Formula & Symmetry & Case & experiment & Method & Remark & Result \\
\hline
CuRuBC & No. 38 & (010) surface, film thickness 3.5 Å & - & rev-vdW-DF2 & - & work function 5.01 eV \\
Hf4CN & No. 65 & - & - & SevenNet-0 (machine-learned potential) & - & volume 16.0 Å³/atom \\
akimotoite (MgSiO3) & R-3 & (0001) surface, 4.6 Å film & - & TPSS & - & electron affinity 1.05 eV \\
C & Fd-3m & (110) surface, 3.8 Å film, hydrogen-capped & - & GGA-PBEsol & - & ionization energy 3.88 eV \\
HfGeO4 & Cmmm & Bi substituting for Ge, 1 in 4 & - & TASK & - & calculated widest gap near the Fermi level 1.965 eV; calculated gap between filled and empty levels 0.000 eV \\
Al2GaP2As & No. 156 & Pb_Al center (next to 3 As and 1 P), 1 of 8 replaced & - & HSE & - & calculated widest gap near the Fermi level 0.938 eV; calculated gap between filled and empty levels 0.000 eV \\
In2GaAsSb2 & P3m1 & - & - & r²SCAN & - & volume 30.9 Å³/atom \\
AlSc3N4 & No. 65 & S_N center (next to 1 Al and 5 Sc), 1 of 16 replaced & - & GGA-PBEsol & - & lattice constant a 6.253 Å; lattice constant b 8.868 Å; lattice constant c 3.139 Å; mean distance from the doped site to its 6 nearest neighbours 2.373 Å; change in volume per atom 3.275 % \\
In5PSb4 & No. 160 & - & - & PBEsol+D3(BJ) & doubtful & density of states within about 0.4 eV of the Fermi level 0.056 states/eV per atom \\
Mo2TiHfSi4 & No. 12 & (100) surface, film thickness 18.8 Å & - & PET-OMat-S (machine-learned potential) & - & surface energy 2.04 J/m2 \\
InGaSe2 & P3m1 & sheet, 2 layers & - & HSE06+D3(BJ) & - & ionization energy 6.07 eV \\
Ti2NiMnO6 & No. 146 & Cu_Ni center, 1 of 4 replaced & - & r²SCAN & - & substitution energy 1.30 eV \\
fct PtFe & - & (110) surface, film thickness 7.6 Å & - & GGA-PBE & - & density of states within about 0.2 eV of the Fermi level 1.092 states/eV per atom; largest spin moment on one atom 3.006 μB \\
AlGaIn2As4 & No. 160 & Ge_Ga center, 1 of 4 replaced & - & GGA-PBEsol & - & lattice constant a 4.177 Å; lattice constant c 40.82 Å; mean distance from the doped site to its 4 nearest neighbours 2.532 Å; change in volume per atom 0.790 % \\
KSn2AsBr2 & P-6m2 & (11-20) surface, 4.2 Å film & - & GGA-PBEsol & - & calculated smallest direct gap 1.455 eV \\
KInSn & F-43m & neutral Sn vacancy, 24-atom cell & - & GGA-PBE & - & mean outward shift of the defect site's first shell of neighbours -0.004 Å; largest shift of a host atom 0.602 Å \\
CaRuO3 & I4/mcm & - & - & HSE & - & largest spin moment on one atom 1.090 μB \\
BN & No. 187 & two-dimensional (2D) nanosheet, 4 ML & - & rev-vdW-DF2 & - & cleavage energy 0.39 J/m2 \\
YTaO4 & P21 & - & YTaO4 (P2/c): Young's modulus 182 GPa (film, nanoindentation) & MACE-MPA-0 (machine-learned potential) & - & shear modulus (Hill average) 76.67 GPa; Young's modulus (Hill average) 197.9 GPa; highest zone-centre vibration of the computed cell 761.5 cm⁻¹ \\
GeSb2Se2Te2 & No. 166 & - & - & r²SCAN & - & lattice constant a 4.153 Å; lattice constant c 38.36 Å \\
W4InAlAg2O16 & No. 3 & - & - & SCAN & doubtful: it includes the strain energy of another functional's geometry & energy of mixing from AgInW2O8 and AgAlW2O8 in the P2/c structure 13.73 meV/atom \\
KTaO3 & Pm-3m & neutral K vacancy, 40-atom cell & - & GGA-PBE & doubtful & net spin moment of the cell 0.121 μB; largest spin moment on one atom 0.005 μB \\
InAlSc4N6 & No. 8 & - & - & GGA-PBE & - & hole mass (harmonic mean over directions) 0.461 m_e; energy of mixing from Sc5InN6 and Al5InN6 in the C2/m structure 40.53 meV/atom \\
K & - & slab model of the (0001) surface, t ≈ 8 Å, outermost K atoms replaced with Cs & - & GGA-PBE & - & work function 2.09 eV \\